crystal	space group	theory	calculated E_g^dir [eV]	measured
ordered Si0.5Ge0.25Sn0.25	P3m1	hybrid DFT (HSE06)	0.239	-
zinc blende boron phosphide	F-43m	hybrid DFT (HSE06)	4.368	BP (F-43m): smallest direct gap = 4.25 eV (film, photo- and electroreflectance)
TiSiC2	R3m	DFT (r2SCAN)	1.650	-
Al5BP6	Cm	HSE06@PBE	2.254	-